Benchmark for Cu9O2(PO4)4(OH)2 (P-1)

Volume. Calculations give 10.74 Å³/atom with DFT (r2SCAN) and 10.76 Å³/atom with r²SCAN+U. Measurements give 10.77 Å³/atom (297 K, diffraction).